Calculations on CdSnS3 (R32) (+1.5% shear strain between [0001] and [11-20]) with LDA (remark: doubtful: the k-mesh, or the interpolation on it, may be too coarse) yield a density of states within about 0.2 eV of the Fermi level of 0.025 states/eV per atom. Calculations on ZnGeN₂ (#187) (under 12 GPa) with PBE+D3(BJ) yield a density of states within about 0.2 eV of the Fermi level of 0.285 states/eV per atom and a mean Fermi velocity of 4.033 10⁵ m/s. With WC, we obtain for PdNi (R-3m) (-1% biaxial strain in the (0001) plane) a density of states within about 0.2 eV of the Fermi level of 1.588 states/eV per atom, a mean Fermi velocity of 2.917 10⁵ m/s, a spin polarisation near the Fermi level of -77.73 %, a largest spin moment on one atom of 0.803 μB, an energy relative to the unstrained cell of 2.853 meV/atom and a mean in-plane stress, positive in tension of -3.541 GPa. Calculations on LaPd2Si3 (P6/mmm) (on the lattice of LaPd2Ga3) with PBEsol yield a density of states within about 0.2 eV of the Fermi level of 0.423 states/eV per atom. With LDA, we obtain for the Ti-W-Ru-Cu compound TiWRuCu (#99) a density of states within about 0.2 eV of the Fermi level of 0.727 states/eV per atom and a mean Fermi velocity of 3.227 10⁵ m/s. Calculations on HfReS₂Se₂ (#156) ((0001) in-plane biaxial strain of +3%) with r2SCAN+rVV10 yield a density of states within about 0.2 eV of the Fermi level of 0.461 states/eV per atom. Calculations on the Rh-Cu compound RhCu₃ (#67) (under 2 GPa) with PBEsol yield a density of states within about 0.2 eV of the Fermi level of 0.711 states/eV per atom. With r2SCAN, we obtain for Hf2NbN3 (I4/mmm) (+1.2% uniaxial strain along [001]) a density of states within about 0.2 eV of the Fermi level of 0.293 states/eV per atom, an energy relative to the unstrained cell of 2.446 meV/atom and a uniaxial stress, positive in tension of 5.976 GPa. Experimentally, YCo5 (P6/mmm) has an ordered moment of 1.77 μB (for Co, polarized neutron diffraction). Calculations on YCo5 (P6/mmm) with r2SCAN yield a density of states within about 0.2 eV of the Fermi level of 1.220 states/eV per atom, a spin polarisation near the Fermi level of -77.96 % and a largest spin moment on one atom of 1.783 μB. With PBEsol, we obtain for karelianite (V₂O₃) (-2.4% strain applied along the [0001] axis) (remark: doubtful) a density of states within about 0.2 eV of the Fermi level of 0.341 states/eV per atom and a spin polarisation near the Fermi level of 44.93 %. With PBEsol, we obtain for the Fe-Pd-Ni compound FePdNi₂ (#160) (-3% strain applied along the [0001] axis) a density of states within about 0.2 eV of the Fermi level of 1.223 states/eV per atom, a mean Fermi velocity of 2.567 10⁵ m/s, a spin polarisation near the Fermi level of -67.39 %, a largest spin moment on one atom of 2.683 μB, an energy relative to the unstrained cell of 11.30 meV/atom and a uniaxial stress, positive in tension of -9.905 GPa. Calculations on α-Ti (#194) ((101̄0) in-plane biaxial strain of -0.8%) with rev-vdW-DF2 yield a density of states within about 0.2 eV of the Fermi level of 1.032 states/eV per atom and a mean Fermi velocity of 2.640 10⁵ m/s. Calculations on molybdenum rhenium sulfide (MoReS₄) (#187) (under 4 GPa) with WC yield a density of states within about 0.2 eV of the Fermi level of 0.470 states/eV per atom. With PBEsol, we obtain for TaZr2NbSi4 (Pmmm) a density of states within about 0.2 eV of the Fermi level of 0.483 states/eV per atom. With WC, we obtain for cadmium gold aluminum oxide (CdAuAlO₄) (#160) (lattice parameters set to ZnAuAlO₄ values) a density of states within about 0.2 eV of the Fermi level of 0.245 states/eV per atom. With revPBE, we obtain for the Ta-W-Mo compound TaWMo₂ (#10) ((001) in-plane biaxial strain of -2%) a density of states within about 0.2 eV of the Fermi level of 0.432 states/eV per atom, a mean Fermi velocity of 7.256 10⁵ m/s, an energy relative to the unstrained cell of 18.09 meV/atom and a mean in-plane stress, positive in tension of -8.767 GPa. With rev-vdW-DF2, we obtain for Ir3Al (Pm-3m) a density of states within about 0.2 eV of the Fermi level of 1.042 states/eV per atom and a mean Fermi velocity of 3.313 10⁵ m/s. Calculations on W4HfCN4 (R3m) (on the lattice of Ti4HfCN4) with PBE yield a density of states within about 0.2 eV of the Fermi level of 0.486 states/eV per atom. With r2SCAN, we obtain for TaNbO4 (Cmmm) (at 10 GPa) a density of states within about 0.2 eV of the Fermi level of 0.432 states/eV per atom. Calculations on cobalt boride (CoB) (#62) with LDA (VWN) (remark: doubtful) yield a density of states within about 0.2 eV of the Fermi level of 0.170 states/eV per atom. Calculations on ScHf3 (P63/mmc) (+0.8% uniaxial strain along [0001]) with PBE yield a density of states within about 0.2 eV of the Fermi level of 0.748 states/eV per atom, an energy relative to the unstrained cell of 0.703 meV/atom and a uniaxial stress, positive in tension of 1.204 GPa. With LDA, we obtain for CuZn (Pm-3m) (on the lattice of AuZn) a density of states within about 0.2 eV of the Fermi level of 0.279 states/eV per atom and a mean Fermi velocity of 13.23 10⁵ m/s. With PBE, we obtain for SmO (Fm-3m) a density of states within about 0.2 eV of the Fermi level of 3.366 states/eV per atom, a mean Fermi velocity of 0.548 10⁵ m/s, a spin polarisation near the Fermi level of 95.71 % and a largest spin moment on one atom of 5.507 μB. Calculations on the Ru-Co-Ni compound RuCoNi₂ (#216) with PBE (remark: doubtful) yield a density of states within about 0.2 eV of the Fermi level of 1.344 states/eV per atom and a spin polarisation near the Fermi level of -28.14 %.